DFT results

Cr2O3 (Immm), spins parallel | PBEsol | volume: 10.2 Å³ per atom [measured: Cr2O3 (R-3c): volume = 9.64 Å³/atom (diffraction)]
NbF4 (I4/mmm) | r2SCAN+rVV10 | volume: 12.9 Å³ per atom
triclinic C3H20Cl2N2O5Pt (P-1) | rVV10 | volume: 9.0 Å³ per atom [measured: volume = 9.32 Å³/atom (150 K, diffraction)]
monoclinic intermetallic Ta2CoMo6 (C2/m) | PBEsol | volume: 15.3 Å³ per atom
CrB-type vanadium monoboride | SevenNet-0 (machine-learned potential) | volume: 9.1 Å³ per atom [measured: volume = 9.16 Å³/atom (295 K, diffraction)]
Sr3SnS (Pm-3m) | r²SCAN | volume: 35.9 Å³ per atom
rhombohedral MgHf2N (magnesium hafnium nitride) (R3m) | MACE-MPA-0 (machine-learned potential) | volume: 17.1 Å³ per atom
monoclinic DyIBr (P21/m) | r2SCAN+D3(BJ) | volume: 36.3 Å³ per atom
alpha-tin selenide (Pnma), +0.75% [001] uniaxial strain | r2SCAN+rVV10 | volume: 27.4 Å³ per atom [measured: unstrained SnSe (Fm-3m): volume = 27.27 Å³/atom (diffraction)]
orthorhombic intermetallic Pd5Cu (Cmmm), biaxial ε_∥ = -0.75%, (001) plane | PBEsol | volume: 14.0 Å³ per atom
rhombohedral ZnAs2Te (R3m), biaxial ε_∥ = +1%, (0001) plane | r2SCAN+D4 | volume: 25.3 Å³ per atom
trigonal intermetallic Fe5Sn (P-3m1), biaxial ε_∥ = -1.5%, (0001) plane | PBEsol | volume: 12.2 Å³ per atom
L12 ScIr3 | r²SCAN | volume: 15.0 Å³ per atom
monoclinic MgGaSiN3 (Cc), biaxial ε_∥ = -1%, (001) plane | SevenNet-l3i5 (machine-learned potential) | volume: 11.0 Å³ per atom
triclinic C10H6Se2 (P-1), P = 1.5 GPa | HSE06+D3 | volume: 11.0 Å³ per atom [measured: C10H6Se2 (P-1) at ambient pressure: volume = 12.25 Å³/atom (298 K, diffraction)]
YLu3Cu4C4 (Fmm2) | r2SCAN+D3(BJ) | volume: 14.8 Å³ per atom
Ti3As (Pm-3n) | SOGGA | volume: 15.1 Å³ per atom
HgB2GeO6 (R-3), -2.25% biaxial strain in the (11-20) plane | PBEsol | volume: 9.8 Å³ per atom
spinel Y2CdS4 | revTPSS | volume: 25.5 Å³ per atom
monoclinic YbHOSe (P21/m) | r²SCAN | volume: 15.8 Å³ per atom
hexagonal Ti3Co3GeSi2 (P-6), -1.5% [0001] uniaxial strain | PBEsol | volume: 12.7 Å³ per atom
orthorhombic intermetallic MnFe8Ni3 (Pmmm), P = 2.5 GPa | HSE03 | volume: 12.1 Å³ per atom
HfO (P-62m) | HSE06 | volume: 12.4 Å³ per atom
Mn2Ir4TlAl (P4/mmm) | PET-OMat-S (machine-learned potential) (remark: not the ground state) | volume: 14.9 Å³ per atom